Simulation summary

r²SCAN gives monoclinic ordered MgSnAs0.5P1.5 (space group C2) a net moment of 0.0 μB per atom.
GGA-PBEsol predicts that Y3HfO6 (space group P21/m) has an energy of formation of -3.4 eV per atom.
r²SCAN gives UFeGa (space group P-62m) a net moment of 0.2 μB per atom.
HSE gives Bi3ScS6 (space group R-3) a calculated least direct gap of 2.36 eV and a calculated band gap with spin-orbit coupling of 1.78 eV.
r²SCAN gives Ca2Ta2O7 (space group P21) a net moment of 0.0 μB per atom.
r2SCAN+rVV10 predicts that monoclinic V3O7(OH) (space group P2_1/m) has a density of 3.56 g/cm³, an energy above competing phases of 27 meV/atom and a cohesive energy of 5.63 eV/atom.
r²SCAN predicts that orthorhombic ScFe6Al6 (space group Immm) has a density of 5.06 g/cm³, an energy above competing phases of -16 meV/atom, a cohesive energy of 4.47 eV/atom and a states at Fermi level of 0.42 per eV per atom.
r2SCAN+rVV10 gives monoclinic BaPt(PO4)2 (space group C2/m) an elongation of the equilibrium shape of 1.28, a flatness of the equilibrium shape of 1.047, a share of the equilibrium shape on its main form of face of 32 %, a mean surface energy of the equilibrium shape of 1.11 J/m², a formation energy of a 5 nm particle of -2.139 eV per atom and a sphericity of the equilibrium shape of 0.92.
r²SCAN gives the (001) surface of Sr2SmNbO6 (space group P21/c) (remark: from the mean of two faces 1.3 eV apart; 4f levels left out) a semilocal ionisation energy of 5.06 eV and a semilocal electron affinity of 1.25 eV.
r2SCAN+rVV10 predicts that cryolite-type trisodium yttrium hexafluoride (space group P2_1/c) has a net moment of 0.0 μB per atom.
r²SCAN gives a C interstitial defect (C_i) in monoclinic Ba2ZnGa (space group P2_1/m) a binding energy of one added C atom of -1.46 eV, a volume that one added C atom takes up of 9.3 Å³ and a change of the cell's net moment with one C atom added of 0.04 μB.
HSE gives orthorhombic MgSb2O6 (magnesium antimonate) (space group Pbcn) a calculated band gap of 2.5 eV. In the lab, MgSb2O6 (P42/mnm) shows an optical gap of 4.3 eV (powder, optical).
r²SCAN predicts that a (11-20)-oriented hexagonal Ti5CuSb3 surface (space group P6_3/mcm) has a surface energy of 1.4 J/m².
r2SCAN+rVV10 predicts that triclinic MgZr(PO4)2·4H2O (space group P-1) has a shear modulus of 32 GPa and a Young's modulus of 76 GPa.
r²SCAN gives monoclinic Y3ThO6 (space group P2_1/m) an energy of formation of -3.7 eV per atom.
band alignment (HSE06, as a correction to r2SCAN+rVV10) predicts that a (10-13)-oriented hexagonal barium metatitanate surface (remark: the crystal distorts in a learned potential) has a limiting barrier from rutile TiO2 by HSE06 of -1.65 eV, a barrier for holes from rutile TiO2 by HSE06 of -1.65 eV and a barrier for electrons from rutile TiO2 by HSE06 at the most stable face of 1.59 eV.